How well do first-principles methods describe NaCd4As3 (R-3m)?

Lattice constant a
- calculated, DFT (r2SCAN): 4.474 Å
- lab: 4.455 Å (200 K, diffraction)

Lattice constant c
- calculated, DFT (r2SCAN): 34 Å
- lab: 33.681 Å (200 K, diffraction)

Volume
- calculated, r2SCAN+D3(BJ): 23.86 Å³/atom
- calculated, hybrid DFT (HSE06): 24.8 Å³/atom
- calculated, DFT (r2SCAN): 24.56 Å³/atom
- calculated, PET-OMAD-S (machine-learned potential): 23.92 Å³/atom
- calculated, DFT (PBEsol): 23.83 Å³/atom
- calculated, DFT (PBE): 25.37 Å³/atom
- lab: 24.12 Å³/atom (200 K, diffraction)